DFT results

CsCl-type LiAg [Pm3̄m, #221] / LAK / mean atomic volume: 17 Å³/atom [experimental value: volume 15.90 Å³/atom (diffraction)]
HfZrCN [P4/mmm, #123], neutral Zr vacancy (VZr), 32-atom supercell, elemental reference states / GGA-PBEsol / formation energy E_f: 6.6 eV
cubic palladium diselenide, As incorporated on the Se sublattice (AsSe), 1 of 16 replaced / GGA-PBEsol (remark: doubtful: it includes the strain energy of another functional's geometry) / substitutional energy: -0.3 eV
Cs₄SnTe₂S₂ [Cmm2, #35] / r²SCAN / computed energy gap: 2.0 eV
AuAg [R-3m], (10-10) surface, 5.1 Å film / revPBE (remark: doubtful: it includes the strain energy of another functional's geometry) / surface formation energy: 0.6 J/m²
InScS₃(101̄0) slab [P6₃/mmc, #194], 14.4 Å slab / DFT-LDA / computed lowest direct bandgap: 0.774 eV
Ti₂Ga [P6₃/mmc, #194] / DFT-LDA (remark: doubtful: it includes the strain energy of another functional's geometry) / formation energy from the elements: -0.5 eV per atom [experimental value: formation enthalpy -0.404 eV per atom (give or take 0.015, by high-temperature direct synthesis calorimetry)]
CaCd₂P₂ [P3̄m1, #164], C incorporated on the P sublattice (CP), 1 of 12 replaced / MACE-MPA-0 (machine-learned potential) / substitutional energy: 3.8 eV
L12 FeNi₃ / GGA-PBEsol (remark: doubtful: the cell and its end members may not have kept one structure) / mixing energy relative to Fe and Ni in the Fm3̄m structure: -98.55 meV/atom
Ge₂SiP₃ [Cm, #8], isolated sheet, 1L / RPBE+D3 / E_vac − E_VBM: 5.6 eV
HgZnSSe [P3m1], (11-20) surface, 8.1 Å film / r²SCAN+D4 (remark: doubtful: it includes the strain energy of another functional's geometry) / surface formation energy: 0.3 J/m²
chalcopyrite copper indium disulfide(110) slab, 7.8 Å slab / HSE / computed energy gap: 1.8 eV [experimental value: bulk CuInS2 (I-42d): band gap 1.55 eV (bulk)]